## Al$_{3}$CoO$_{6}$ (R32)
r2SCAN+U results
crystallographic density D$_{x}$: 4.61 g/cm^3
ΔE vs. competing phases: 20 meV per atom

## Ga$_{2}$Rh$_{2}$Na$_{2}$B (I4/mmm)
the RPA on the rivals' mixture (on r2SCAN's orbitals) results
energy relative to the competing phase assemblage in the random-phase approximation: 167 meV per atom

## Ba$_{2}$As (I$\bar{4}$2d)
DFT-r2SCAN results
V/N: 42.0 Å3/atom
measured: Ba2As (I4/mmm): volume 38.07 Å³/atom (diffraction)

## In$_{3}$RhNi$_{2}$ (Cmmm)
DFT-r2SCAN results
ω$_{log}$ (r2SCAN): 13.7 meV
r2SCAN product λ⟨ω²⟩ of EPC constant and mean square phonon frequency: 66 meV²

## Ni$_{3}$MgP$_{2}$ (Pmmn)
DFT-r2SCAN results
shear modulus G: 44 GPa
modulus of elasticity: 121 GPa

## palladium oxide (Fm$\bar{3}$m)
DFT-r2SCAN results
total magnetic moment per atom: 0.00 μB/atom

## Ca$_{3}$CSe (Cm)
DFT-r2SCAN results
total magnetic moment per atom: 0.00 μB/atom

## SnScSbS$_{5}$ (P2$_{1}$/m)
HSE06+D3 results
calculated smallest direct band-gap energy E$_{g}$,dir: 1.64 eV
crystallographic density D$_{x}$: 4.20 g/cm^3

## SiI$_{2}$F$_{2}$ (Fmm2), (100) surface
DFT-r2SCAN results
E$_{surf}$: 0.02 J m-2

## CrMn$_{3}$CuO$_{8}$ (R3m)
r2SCAN+U results
shear modulus G: 70 GPa
modulus of elasticity: 181 GPa

## NaNi3O6 (Cm)
r2SCAN+U+rVV10 results
calculated electronic band gap: 0.75 eV

## Rh$_{2}$OS$_{2}$ (P2/c)
r2SCAN+rVV10 results
crystallographic density D$_{x}$: 6.96 g/cm^3
ΔE vs. competing phases: 118 meV per atom
cohesive energy of the solid: 4.77 eV per atom